Formula	Symmetry	System	Theory	E_form [eV/atom]	experiment
CaGeO3 perovskite	Pnma	-	r2SCAN0	-2.50	CaGeO3 (P-1): formation enthalpy = -1280 kJ/mol (298 K, thermochemical tables)
Lu2O3	Ia-3	-	revPBE	-3.36	formation enthalpy = -1878.2 kJ/mol (cubic, 298 K)
tetragonal Hf3Si2	P4/mbm	-	revTPSS	-0.92	-
rock-salt CaS	Fm-3m	-	vdW-DF-cx	-2.30	formation enthalpy = -480 kJ/mol (298 K)
YAu2	I4/mmm	on the r2SCAN structure	RPA	-0.88	formation enthalpy = -253.8 kJ/mol (high-temperature direct synthesis calorimetry)
cubic Co2VGa	Fm-3m	-	MACE-MPA-0 (a learned potential that was trained on PBE), at its own relaxed structure and not DFT's	-0.30	formation enthalpy = -113.6 kJ/mol, or -0.2943 eV/atom (powder, 298 K, high-temperature direct synthesis calorimetry)
CsCl-type LaAg	Pm-3m	-	r2SCAN+D4	-0.24	-
tetragonal BaCuSF	P4/nmm	-	HSE06	-2.24	-